rhombohedral O13 Sb4 Sr3 (R3m) / r²SCAN / total magnetic moment per atom: 0.00 μB/atom
orthorhombic Ba1 C1 S3 (Pnma) / r2SCAN+rVV10 / mass density: 3.33 g cm⁻³ / energy relative to competing phases: 153 meV per atom / energy of cohesion: 4.74 eV atom⁻¹
cubic Co5 Ta1 (F-43m) / r²SCAN / mass density: 11.05 g cm⁻³ / energy of cohesion: 5.28 eV atom⁻¹ / density of states at the Fermi energy: 0.998 per eV per atom
inverse trirutile Cr2MoO6 / r2SCAN+U / K0: 226 GPa
orthorhombic Ni1 Si2 Y1 (Cmcm) / r²SCAN / mass density: 5.24 g cm⁻³ / energy of cohesion: 5.40 eV atom⁻¹ / density of states at the Fermi energy: 0.336 per eV per atom
tetragonal Ba1 Be4 N4 Ni1 (P4/mcc) / a learned potential, which relaxed it where DFT didn't / V (MLIP-relaxed): 13.40 Å³ per atom / E_form (relaxed and evaluated with an ML potential): -0.817 eV atom⁻¹ / distance to the convex hull for the structure optimised solely with a machine-learnt potential: 162 meV per atom
orthorhombic Cs2 S2 (Immm) / r2SCAN+rVV10 / total magnetic moment per atom: 0.00 μB/atom
Mg2HfSe4 (Cmmm) / r²SCAN / calculated smallest direct gap: 1.45 eV
tetragonal Be3 Cu1 S4 (P-4m2) / the RPA on formation and cohesion (on PBEsol's orbitals) / RPA formation energy: -0.98 eV atom⁻¹ / cohesive energy in the random-phase approximation: 3.92 eV atom⁻¹
orthorhombic Ca2 N5 P1 W1 (Ima2) / r²SCAN / average volume per atom: 11.9 Å³ per atom
cubic Ba2 Mg1 O6 Re1 (Fm-3m) / PBE / E_form: -2.46 eV atom⁻¹
monoclinic Br8 Re1 Tc1 (Pc) / r2SCAN+rVV10 / E_form: -0.47 eV atom⁻¹
orthorhombic Br1 Te2 (Cmmm) / rev-vdW-DF2 / total magnetic moment per atom: 0.00 μB/atom
triclinic Ag3 Au5 S4 (P1) / HSE06 / calculated band gap Eg: 1.04 eV
2H-WSeS (P63mc) / r2SCANh / calculated smallest direct gap: 2.20 eV / mass density: 8.10 g cm⁻³ / energy relative to competing phases: 9 meV per atom; vs lab value: WSeS (alloy, P63/mmc): optical gap 1.77 eV (1 layer, micro-photoluminescence peak)
tetragonal S2 Y1 Zr1 (P4/mmm) / r²SCAN / total magnetic moment per atom: 0.00 μB/atom